First-principles data

Within WC, α-AlF3 (space group R-3c) (at 8 GPa) is found to have a calculated lowest direct band-gap energy E_dir of 8.258 eV. In the lab, AlF3 (R-3c) at ambient pressure shows a band gap of 11.0 eV (approximate value).
Within PBEsol, wurtzite BeO (space group P63mc) is found to have a calculated lowest direct band-gap energy E_dir of 7.310 eV. Experimentally, BeO (P63mc) has a band gap of 10.59 eV (wurtzite).
Within HSE06@PBE, hexagonal indium aluminum nitride InAlN2 (space group P-6m2) is found to have a calculated lowest direct band-gap energy E_dir of 2.399 eV. As measured, Al0.5In0.5N (alloy, wurtzite, P63mc) has an optical gap of 2.56 eV (film, sputtered on sapphire, degenerate n-type 10^20-10^21 cm-3, Burstein-Moss shifted).
Within r2SCAN, rhombohedral scandium gallium oxide ScGaO3 (space group R32) is found to have a calculated lowest direct band-gap energy E_dir of 4.314 eV.
Within MS2, monoclinic HfZr2SiO8 (space group C2/m) (-1% uniaxial strain parallel to [100]) is found to have a calculated lowest direct band-gap energy E_dir of 2.841 eV.
cubic cesium arsenide Cs3As (space group Fm-3m) (external pressure of 2 GPa) was studied in r2SCAN+D3(BJ)-ATM, where its calculated lowest direct band-gap energy E_dir equals 1.524 eV.
Within r2SCAN+rVV10, orthorhombic sodium yttrium copper sulfide NaY2CuS4 (space group Cmcm) is found to have a calculated lowest direct band-gap energy E_dir of 1.202 eV.
rhombohedral potassium yttrium sulfide KYS2 (space group R-3m) was studied in WC, where its calculated lowest direct band-gap energy E_dir equals 2.850 eV.
Within HSE06@PBE, triclinic potassium lead oxide K4PbO4 (space group P-1) (external pressure of 1.5 GPa) is found to have a calculated lowest direct band-gap energy E_dir of 3.326 eV.
cubic magnesium telluride MgTe (space group Fm-3m) was studied in PBE, where its calculated lowest direct band-gap energy E_dir equals 2.100 eV. In experiments on MgTe (F-43m), the band gap is 3.6 eV.
Within GW (G0W0@PBE), CdI2-type MgBr2 ((0001) in-plane biaxial strain of +0.5%) is found to have a calculated lowest direct band-gap energy E_dir of 6.330 eV. In experiments on unstrained MgBr2 (P-3m1), the band gap is 8.2 eV.
rhombohedral Ge3Si3N8 (space group R-3m) (+3.6% uniaxial strain parallel to [1-100]) was studied in HSE06@PBE, where its calculated lowest direct band-gap energy E_dir equals 2.666 eV.
Within r2SCAN, ZnSnO3 (space group C2/m) (+2.4% uniaxial strain along [010]) is found to have a calculated lowest direct band-gap energy E_dir of 1.461 eV. In experiments on unstrained ZnSnO3 (R-3), the band gap is 3.7 eV (powder, optical absorption).
Within HSE06@PBE, MoSeTe (space group P-6m2) is found to have a calculated lowest direct band-gap energy E_dir of 1.163 eV.
Within PBEsol, monoclinic Ti4N4SO (space group Cm) is found to have a calculated lowest direct band-gap energy E_dir of 1.966 eV.
Within WC, monoclinic AsB3O6 (space group C2) is found to have a calculated lowest direct band-gap energy E_dir of 4.985 eV.